r2SCAN gives akimotoite (magnesium metasilicate) a cell volume per atom of 8.8 A^3/atom. Experiment gives it a volume of 8.75 Å³/atom (diffraction).

r2SCAN, of the electrons alone, at long wavelengths gives magnesium sulphide (MgS) [P63mc, no. 186] an index of refraction of 1.939 and a linear birefringence of 0.011. As measured, MgS (B1, Fm-3m) has a refractive index of 2.271 (at 589 nm).

r2SCAN+rVV10 predicts that CoSCl [Pmmn, no. 59] has an electron DOS mass of 1.42 m_e, an electron effective mass in the lightest direction of 0.20 m_e, an electron effective mass in the heaviest direction of 4.40 m_e, an energy separation to the next conduction band at the CBM of 0.46 eV, a density of states effective mass of holes m_dh of 2.07 m_e and a minimum eigenvalue of the hole effective-mass tensor of 0.10 m_e.

HSE06 predicts that RbSbTe2 [R-3m, no. 166] has a theoretical VBM–CBM gap of 1.18 eV.

HSE06 gives zinc hexafluorostannate (ZnSnF6) [R-3, no. 148] a theoretical lowest direct bandgap of 6.37 eV.

a learned potential, which relaxed it where DFT didn't predicts that ScTiPS [R3m] has a MLIP-relaxed volume of 16.65 A^3/atom, a ML-potential formation energy at its own relaxed geometry of -1.578 eV atom⁻¹ and a MLIP E_hull (MLIP-relaxed structure) of 119 meV/atom.

r2SCAN+rVV10 predicts that CsAu2Cd2 [I4/mmm] has a highest Drude plasma frequency along any direction of 4.78 eV and a largest minus smallest principal plasma frequency of 0.20 eV.

r2SCAN+rVV10 predicts that Sr7Tl6I2 [I4/mmm, no. 139] has a signed spin polarisation of the current (majority +, minority −) of 0.0 %, an rms group velocity of electrons at the Fermi energy of 7.25 10⁵ m/s, an ω_p,min over all directions of 0.68 eV, a resistivity scaling figure of merit ρ_0 × λ of 23.5 10⁻¹⁶ Ω m², a resistivity times electron mean free path along the axis where the product is smallest of 16.2 10⁻¹⁶ Ω m² and a resistivity times electron mean free path along the axis where the product is largest of 249.6 10⁻¹⁶ Ω m².

r2SCAN+rVV10 predicts that ordered Cs0.75K0.25Au [Im-3m, no. 229] has a cell volume per atom of 35.2 A^3/atom.

r2SCAN predicts that LiPt3Zn2H [P4/mmm, no. 123] has a theoretical VBM–CBM gap of 0.00 eV.

r2SCAN predicts that Ba2CaTeO6 [Fm-3m, no. 225] has a magnetic moment of 0.00 μB/atom.

r2SCAN predicts that Ga4AlGeSb4 [I-4, no. 82] has a cell volume per atom of 27.7 A^3/atom.